First-principles data

[MS2] SiSn in F-43m: calculated band-gap energy = 0.92 eV
[SevenNet-0 (machine-learned potential)] RuAlLa2O6 in R-3: volume = 12.0 Å³/atom
[r2SCAN] L12 MnPd3 in Pm-3m: volume = 14.9 Å³/atom [measured: MnPd3 (I4/mmm): volume 14.83 Å³/atom (diffraction)]
[r2SCAN] AlLaSe3 in I-4m2: calculated lowest direct band-gap energy E_dir = 0.635 eV